Calculated properties

Compound, Space group, Case, Theory, Remark, Result, expt.
orthorhombic Mo2SiGe, Pmmm, -, TPSS, -, density of states within about 0.2 eV of the Fermi energy 0.810 states/eV per atom; ⟨vF⟩ 5.229 10⁵ m/s, -
NbCo3Si4, R3, -, optB88-vdW, -, density of states within about 0.2 eV of the Fermi energy 0.840 states/eV per atom, -
tetragonal VPd2Pt, P4/mmm, -, SevenNet-l3i5 (machine-learned potential), -, formation energy per atom -0.32 eV per atom, -
tetragonal HfTiN2, I41/amd, -, PBEsol+DMFT, -, largest paramagnetic-state d-shell local moment at long times 0.130 μ_B; largest instantaneous d-shell moment m_inst 1.460 μ_B; effective mass enhancement 1.190, -
trigonal SiC, P3m1, under uniaxial strain of +3% in the [11-20] direction, GGA-PBEsol, -, wavenumber of the lowest-lying optical phonon at the Brillouin zone centre (negative if imaginary) 160.4 cm^-1, -
cubic Ag4Br3I, Pm-3m, -, HSE, -, mass density 6.392 g cm⁻³; mean nearest-neighbour distance 2.959 angstrom; cell length a 5.919 angstrom; mean bond length at the Ag site for 6-fold coordination 2.959 angstrom, -
orthorhombic TiMoSi, Ima2, -, r²SCAN, -, cell length a 4.949 angstrom; b-axis length 6.018 angstrom; lattice parameter c 5.958 angstrom; mass density 6.434 g cm⁻³; mean nearest-neighbour distance 2.529 angstrom, -
K2Cd2F4BrCl, I4mm, -, SevenNet-0 (machine-learned potential), -, formation energy per atom -2.11 eV per atom, -
monoclinic Cu2Ga2SeTe3, C2, -2.4% (001) biaxial strain, HSE, -, distance from Te to its farthest first-shell neighbor 2.632 angstrom; ε⊥ (normal to the (001) plane) 2.165 %, -
orthorhombic Ni2Si, Pmmn, -, LDA (VWN), -, density of states within about 0.2 eV of the Fermi energy 0.406 states/eV per atom, -
triclinic TlPS2TeSe, P1, -, r²SCAN, -, mh* (harmonic average over directions) 0.601 mₑ, -
SrCaIr4Ge4, Cmmm, -, r²SCAN, -, volume 18.4 Å³ per atom, -
Rh2CuPb, Fm-3m, -, GGA-PBEsol, -, density of states within about 0.2 eV of the Fermi energy 0.395 states/eV per atom; ⟨vF⟩ 5.111 10⁵ m/s, -
B1 HfN, -, under uniaxial strain of +1.2% in the [111] direction, GGA-PBEsol, -, theoretical VBM–CBM gap 0.00 eV, "unstrained HfN (Fm-3m): band gap 0 eV (a metal, no gap)"
trigonal Ga2Al2N3P, P3m1, -, HSE, -, Debye temperature from elastic constants 643.2 K, -
trigonal Ga3AlSb4, P3m1, -, GGA-PBEsol, without LO-TO splitting, ω_max(Γ) 318 cm^-1, -
Pb2SnZnTe4, Pm, -, GGA-PBEsol, -, volume 36.1 Å³ per atom, -
monoclinic K2SCl6, C2/m, -, r²SCAN, -, volume 25.8 Å³ per atom, -
cubic Nb3Rh, Fm-3m, -, DFT-LDA, -, formation energy per atom -0.22 eV per atom, -
rhombohedral ZnAlSbTe, R3m, under uniaxial strain of +2% in the [1-100] direction, DFT-LDA, -, theoretical smallest direct gap 0.847 eV, -
cubic Nb6SnIr, Pm-3, -, SCAN, -, density of states within about 0.4 eV of the Fermi energy 0.955 states/eV per atom, -
rhombohedral CdO, R3m, -, BEEF-vdW, -, formation energy per atom -1.07 eV per atom, "CdO (fcc, Fm-3m): formation enthalpy -258.2 kJ/mol (298 K)"
rhombohedral NbAgCo3Ni, R3m, "(0001) plane strained biaxially by +1.5%, remaining dimensions unchanged", r²SCAN, -, wavenumber of the lowest-lying optical phonon at the Brillouin zone centre (negative if imaginary) 114.7 cm^-1, -
zincblende GaSb, F-43m, -, r²SCAN, without LO-TO splitting, ω_max(Γ) 224 cm^-1, "highest zone-centre phonon 225.6 cm⁻¹ (zinc blende, Raman scattering)"
Mg3N2, R-3c, +1% uniaxial strain along [0001], PET-MAD-S 1.6+D3(BJ) (machine-learned potential), -, mean κ_lat (T = 300 K) 16.38 W/m-K; κph(300 K) perpendicular to the c axis 15.59 W/m-K; lattice contribution to the c-axis thermal conductivity at 300 K 17.95 W/m-K; orientation-averaged phonon thermal conductivity at 300 K for isotopically pure material 17.06 W/m-K, -
monoclinic ScHfP2, C2/m, -, HSE, -, density of states within about 0.4 eV of the Fermi energy 0.288 states/eV per atom, -
trigonal TiWSeTe3, P3m1, -, r²SCAN+rVV10, without LO-TO splitting, ω_max(Γ) 298 cm^-1, -
trigonal CaTlO6I, P312, -, HSE06+BSE, -, ground-state direct-exciton binding energy 0.750 eV; real part of the complex refractive index at 589 nm with excitonic effects 2.082, -
orthorhombic NbRuRhPt, Pmmm, -, HSE, -, theoretical VBM–CBM gap 0.00 eV, -
trigonal Cd3MgS2Se2, P3m1, -, PET-OMat-S (machine-learned potential), -, B0 49 GPa, -
tetragonal CaMgSi2N4, I-4, -, GGA-PBEsol, -, average electron effective mass 0.36 mₑ, -
rhombohedral Tl2CdPbBr6, R3, -, GGA-PBEsol, -, wavenumber of the lowest-lying optical phonon at the Brillouin zone centre (negative if imaginary) 29.96 cm^-1; mean clamped-ion dielectric constant 4.964; orientationally averaged refractive index in the long-wavelength limit 2.228; ne − no -0.050, -